Calculated properties

With PET-OMat-S (machine-learned potential), we obtain for Zr3CrAl2C2 (space group P3m1) a lowest zone-center optical phonon frequency (negative if imaginary) of 72.99 cm^-1.
With HISS, we obtain for LiScRhSb (space group F-43m) a calculated band gap of 1.2 eV.
In the lab, unstrained Cu2ZnGeSe4 (I-4) shows a band gap of 1.38 eV (powder, diffuse reflectance). With HSE06 hybrid DFT, we obtain for stannite-type Cu2ZnGeSe4 (+2% biaxial strain in the (100) plane, other dimensions held) a calculated lowest direct band-gap energy E_dir of 0.750 eV, a strain energy of 7.362 meV/atom and a mean in-plane stress (negative in compression) of 2.604 GPa.
With B1WC, we obtain for Cu4P3S4 (space group P-1) a calculated band gap of 2.0 eV.
With DFT (PBEsol), we obtain for V2Au3 (space group I4/mmm) (on the lattice of Nb2Au3) a DOS near EF (about ±0.2 eV) of 1.114 states/eV per atom.
Calculations on MgHf3N (space group Pm-3m) with r²SCAN+SOC yield a DOS near EF (about ±0.2 eV) of 0.561 states/eV per atom.
With r2SCAN meta-GGA, we obtain for Ac2HfN2Se2 (space group I4/mmm) a directionally averaged hole effective mass (harmonic mean) of 0.366 m0 and an optical transition energy (median) of 5.892 eV.
In experiments on SnS (Pnma) at ambient pressure, the volume is 24.19 Å³/atom (diffraction). With r2SCAN meta-GGA, we obtain for SnS (space group P6_3/mmc) (at 1.5 GPa) an average volume per atom of 24 Å³/atom.
With HSE06@PBE, we obtain for Ga2Al4P5As (space group Cm) a calculated lowest direct band-gap energy E_dir of 2.352 eV.
With HSE06 hybrid DFT, we obtain for ScIn3C3 (space group P6_3/mmc) a calculated lowest direct band-gap energy E_dir of 1.113 eV and a directionally averaged hole effective mass (harmonic mean) of 0.234 m0.
Calculations on FePt2Ni8 (space group C2/m) with EAM (force field) yield an incompressibility of 187 GPa.
Calculations on TlInAl2Po4 (space group I422) with HSE06 hybrid DFT yield an average volume per atom of 33 Å³/atom.